Task: estimate the HSE06 result for a substitutional Ge impurity at the Ga site (GeGa) (site 1 of 6) in AlAs$_{4}$Ga$_{6}$P$_{3}$ (Imm2) (1 in 12).
Answer: computed widest gap near the Fermi level 1.175 eV and computed gap between filled and empty levels 0.000 eV

Q: What does r2SCAN give for a neutral missing Zn atom (VZn) (site 3 of 4) in BiO$_{3}$Zn (P$\bar{1}$) (40-atom cell)?
A: The computed widest gap near the Fermi level is 1.083 eV and the computed gap between filled and empty levels is 0.000 eV.

Q: What does LDA give for a neutral missing Sn atom (VSn) in Al$_{2}$CdO$_{6}$Sn (R3) (40-atom cell)?
A: The computed widest gap near the Fermi level is 2.105 eV and the computed gap between filled and empty levels is 0.000 eV.

Task: estimate the LDA result for a neutral I-on-Br antisite defect (IBr) in BrCs$_{2}$I$_{3}$Sn (Immm) (35-atom cell).
Answer: computed widest gap near the Fermi level 0.900 eV and computed gap between filled and empty levels 0.900 eV

Task: estimate the evGW0@PBEsol result for a neutral missing Te atom (VTe) (next to 2 Cd and 2 Zn) in ordered Cd$_{0.25}$Zn$_{0.75}$Te (Pmm2) (32-atom cell).
Answer: computed widest gap near the Fermi level 2.337 eV and computed gap between filled and empty levels 2.337 eV

Task: estimate the HSE06 result for a neutral P-on-In antisite defect (PIn) in ordered In$_{0.5}$Ga$_{0.5}$P$_{0.25}$As$_{0.75}$ (P$\bar{4}$m2) (32-atom cell).
Answer: computed widest gap near the Fermi level 0.203 eV and computed gap between filled and empty levels 0.203 eV

Task: estimate the HSE06 result for a substitutional As impurity at the N site (AsN) in AcN$_{4}$PZn$_{2}$ (I$\bar{4}$2m) (1 in 16).
Answer: computed widest gap near the Fermi level 2.570 eV and computed gap between filled and empty levels 2.570 eV

Q: What does HSE06 give for a substitutional N impurity at the O site (NO) (site 1 of 4) in ordered Mg$_{0.25}$Zn$_{0.75}$O (Pmc2$_{1}$) (6.25% N) (remark: doubtful)?
A: The computed widest gap near the Fermi level is 1.822 eV.
Experimentally, Mg0.25Zn0.75O (alloy, wurtzite, P63mc) has a band gap of 3.8 eV (film, 300 K, optical absorption).

Task: estimate the HSE06 result for a substitutional P impurity at the O site (PO) (4-fold site) in CrO$_{8}$RbS$_{2}$ (P$\bar{3}$) (1 in 24) (remark: doubtful).
Answer: computed widest gap near the Fermi level 1.628 eV

Q: What does TASK give for Hg substituting for Cd (site 3 of 4) in CdZnTe2 (Cm) (25% Hg)?
A: The computed widest gap near the Fermi level is 1.617 eV and the computed gap between filled and empty levels is 1.617 eV.

Task: estimate the PBEsol result for a substitutional Sc impurity at the Sr site (ScSr) in O$_{6}$OsSr$_{2}$ (P$\bar{3}$) (1 in 6).
Answer: computed widest gap near the Fermi level 0.991 eV and computed gap between filled and empty levels 0.000 eV

Task: estimate the DD-r2SCANH result for F$_{4}$MgMn (P2$_{1}$/c).
Answer: computed widest gap near the Fermi level 8.947 eV, computed gap between filled and empty levels 8.947 eV and largest spin moment on one atom 4.506 μB